Simulation summary

GW (G0W0@LDA) predicts that antifluorite sodium oxide (+2.4% biaxial strain in the (110) plane) has a calculated band gap of 3.79 eV.
PET-OMAD-S (machine-learned potential) predicts that AlIn3As4 (P3m1) has an elastic constant C44 of 22.13 GPa, a Poisson's ratio (Hill average) of 0.296, a Vickers hardness (empirical estimate) of 3.949 GPa, a longitudinal speed of sound in a polycrystal of 4.175 km/s, a transverse speed of sound in a polycrystal of 2.245 km/s and an elastic Debye temperature of 249.2 K.
GGA-PBE predicts that Sn2Cu2AgNi3 (Pmm2) (+2.4% biaxial strain in the (001) plane) has a lattice constant a of 4.459 Å, a lattice constant b of 5.858 Å, a lattice constant c of 4.528 Å, a density of 9.104 g/cm³, a mean distance to the nearest neighbour of 2.635 Å and a shortest distance from Cu to its first shell of neighbours of 2.641 Å.
LDA predicts that bcc nickel has a volume of 10.1 Å³/atom. Experimentally, Ni (Fm-3m) has a volume of 10.94 Å³/atom (diffraction).
GGA-PBE predicts that Rb2SnI6 (Fm-3m) (-2.4% biaxial strain in the (001) plane) has a volume of 45.5 Å³/atom. In the lab, unstrained Rb2SnI6 (Fm-3m) shows a volume of 43.36 Å³/atom (diffraction).
revTPSS predicts that NiPtFeMn (P4mm) has a magnetic moment of 1.88 μB/atom.
LAK gives Ga2SbBi (P4mm) (remark: doubtful) a density of states within about 0.2 eV of the Fermi level of 0.224 states/eV per atom and a mean Fermi velocity of 6.456 10⁵ m/s.
MACE-MPA-0 (machine-learned potential) gives LaFeGa2O6 (I-42m) (remark: without LO-TO splitting) a highest zone-center phonon of 721 cm-1.
GGA-PBE gives β-cadmium diphosphide a volume of 23.8 Å³/atom. As measured, it has a volume of 23.04 Å³/atom (diffraction).
vdW-DF-cx gives Nb2VTaO10 (Cm) (at 5 GPa) (remark: doubtful: the cells may differ in a second way, such as a distortion that only some of them made, so their differences needn't come from the stated change) a calculated smallest direct gap of 1.296 eV.
GGA-PBEsol predicts that NiFeMn (I4mm) (+1.5% biaxial strain in the (001) plane, other dimensions held) (remark: doubtful) has a mean distance to the nearest neighbour of 2.453 Å, a shortest distance from Ni to its first shell of neighbours of 2.468 Å and a longest distance from Ni to its first shell of neighbours of 2.499 Å.
PET-OMAD-S (machine-learned potential) gives KHF2 (I4/mcm) a volume of 13.4 Å³/atom. In experiments on it, the volume is 13.68 Å³/atom (diffraction).
GLLB-SC gives AlGaP2 (R3m) (+3% uniaxial strain along [1-100], other dimensions held) (remark: doubtful) an electron effective mass of 0.16 m_e.
HSE predicts that a 2D sheet of As2S3 (arsenic trisulfide) has an electron affinity of 3.41 eV.
r²SCAN predicts that rutile hafnium oxide has a calculated smallest direct gap of 4.527 eV. Experimentally, HfO2 (phase not stated) has a smallest direct gap of 5.9 eV.
GGA-PBEsol predicts that orthorhombic copper germanide has a volume of 12.2 Å³/atom.